We ran r2SCAN on Ce3Rh2Ge7 (C2/m) and found that its atomic volume is 20 A^3/atom.

When YPt8P2 (C2/m, #12) is calculated with r2SCAN, the atomic volume is 16 A^3/atom.

When Na2ZnSiSe4 (I-4, #82) is calculated with HSE06, the theoretical band-gap energy is 3.3 eV.

We ran r2SCAN on TmPdSn (Pnma) and found that its atomic volume is 21 A^3/atom.

We ran r2SCAN on PtZnBi (F-43m, #216) and found that its bulk modulus B0 is 105 GPa.

When SrAu3In3 (Pmmn, #59) is calculated with r2SCAN, the shear modulus is 23 GPa and the E is 62 GPa.

When V3Sb4 (C2/m, #12) is calculated with r2SCAN+rVV10, the highest magnetic moment on any atom is 1.91 μB, the Js is 0.00 T, the magnitude of the spin polarisation P at the Fermi energy is 0.00 % and the FM stabilisation energy against the most favourable competing order is -46 meV per magnetic atom.

When defect chalcopyrite ZnIn2Se4 is calculated with HSE06, the theoretical band-gap energy is 2.0 eV. Measurements on ZnIn2Se4 (I-4) find a band gap of 1.82 eV.

We ran r2SCAN on TiMnPt2 (P4/mmm) and found that its theoretical density is 13.82 g/cm³, its energy relative to competing phases is 18 meV/atom, its cohesive energy (E_coh) is 5.68 eV per atom and its density of states at the Fermi level is 0.74 per eV per atom.

We ran r2SCAN+rVV10 on Bi7RuSb24S48 (Cm, #8) and found that its shear modulus is 16 GPa and its E is 41 GPa.

When the (100) face of Ba6Al2O8(O2) (I4/m, #87) is calculated with r2SCAN, the surface energy γ is 0.6 J/m^2.

We ran an optimally tuned hybrid (PBE-based) on chalcopyrite AgInS2 and found that its tuned fraction of short-range exact exchange is 27.0 % and its Wannier spread Ω of the orbital used for tuning is 2.21 Å².

When a B_{i} center in Ba2Pd9Sb3 (C2/c, #15) is calculated with r2SCAN, the Eb of one added B atom is -0.37 eV, the excess volume of the cell with one added B atom over the pristine cell is 24.4 Å^3 and the change in total magnetization of the cell upon insertion of one B atom is 0.00 μB.

We ran r2SCAN on ZrNb (P4/nmm, #129) and found that its shear modulus is 26 GPa and its E is 72 GPa.

When ZnSnBi2 (I-42d) is calculated with r2SCAN, the ΔHf is 0.0 eV per atom.

When Ni3O4 (Cmmm, #65) is calculated with r2SCAN+U, the magnetic moment is 0.0 μB/atom.